The (10-10) facet of Fe1 Mn1 Te2 (space group P-3m1) (10.6 Å film) was studied in DFT (PBEsol), where its maximum spin magnetic moment on a single atom equals 3.506 Bohr magnetons. The (001) facet of α-cristobalite SiO2 (space group P43212) (8.6 Å film) was studied in r2SCAN meta-GGA, where its ionization potential equals 8.2 eV. Experiment gives SiO2 (amorphous) an ionisation energy of 9.4 eV. An atomically thin sheet of gamma-GaSe (1 layer) was studied in PBE+D3(BJ), where its cleaving energy equals 0.3 J m-2. CaF2-type NiSi2 was studied in PET-OMat-S (machine-learned potential), where its V/N equals 13 Å3/atom. In the lab, it shows a volume of 13.17 Å³/atom (diffraction). Within PET-OMat-S (machine-learned potential), the (010) surface of NbMn (space group Cmmm) (6.7 Å film) is found to have a surface energy σ of 1.8 J m-2. Within DFT (PBE), a C-for-N substitution (site 2 of 2) in beta-Si3N4 (space group P63/m) (1 in 16) is found to have a substitution energy of 3.3 eV. Within DFT (PBEsol), a neutral O monovacancy in Al1 In1 O3 (space group R3c) (40-atom cell) is found to have a mean radial displacement of the defect's first coordination shell (positive outward) of -0.025 Å and a maximum host-atom displacement Δr_max of 0.405 Å. CaI2 (space group P-3m1) was studied in HSE06 hybrid DFT, where its calculated E_gap equals 4.5 eV. When it is measured, the band gap is 6.0 eV. N substituting for C (next to 3 Si and 1 Sn) in Sn2Si3C4Ge (space group P3m1) (1 in 16) was studied in DFT (PBEsol) (remark: doubtful: it includes the strain energy of another functional's geometry), where its substitution energy equals -0.2 eV. Within DFT (PBE), a Hg-for-B substitution in B1 N2 Na3 (space group P21/c) (1 in 4) is found to have a net spin magnetisation per cell of 0.999 Bohr magnetons and a maximum spin magnetic moment on a single atom of 0.323 Bohr magnetons. Within SCAN, a neutral N monovacancy (next to 2 Sc and 4 Ti) in N2 Sc1 Ti1 (space group Pmmn) (32-atom cell, from the pure elements) (remark: doubtful: it includes the strain energy of another functional's geometry) is found to have an energy of formation of 3.8 eV. Within HSE06 hybrid DFT, the (11-20) surface of InGaAs2 (space group P3m1) (8.4 Å film) is found to have an E_vac − E_CBM of 3.7 eV.